DFT results

Calculations on GaAlRh2 (P2_1) with DFT (r2SCAN) yield a volume of 13.9 Å³/atom.
With DFT (LDA), we obtain for a (110) film of HfAl (about 12 Å thick, with Ta for the outermost Hf) a density of states within about 0.2 eV of the Fermi level of 0.708 states/eV per atom.
Calculations on SnGeS3 (P21/c) with DFT (LDA) yield a volume of 22.6 Å³/atom. Experimentally, SnGeS3 (P21/c) has a volume of 24.47 Å³/atom (diffraction).
Calculations on In2HfSiO7 (Cm) with HISS yield a computed smallest direct gap of 5.400 eV and a hole mass (harmonic mean over directions) of 2.491 m_e.
With rMS-RPBEl, we obtain for Mg3STe2 (Imm2) a volume of 30.6 Å³/atom.
With vdW-DF-cx, we obtain for Mg6Te5Se (C2/m) (remark: doubtful) a hole mass (harmonic mean over directions) of 0.312 m_e.
Calculations on Mn substituting for Sb in Cu3SbSe4 (I-42m) (1 in 4) with DFT (LDA) yield a density of states within about 0.4 eV of the Fermi level of 0.453 states/eV per atom, a spin polarisation near the Fermi level of 7.73 %, a net spin moment of the cell of 3.188 μB and a largest spin moment on one atom of 3.793 μB.
With PBEsol+D3, we obtain for Hg substituting for Ga (3-fold site) in SrGa6 (P4/mmm) (1 in 24) (remark: doubtful: it includes the strain energy of another functional's geometry) a substitution energy of -0.01 eV.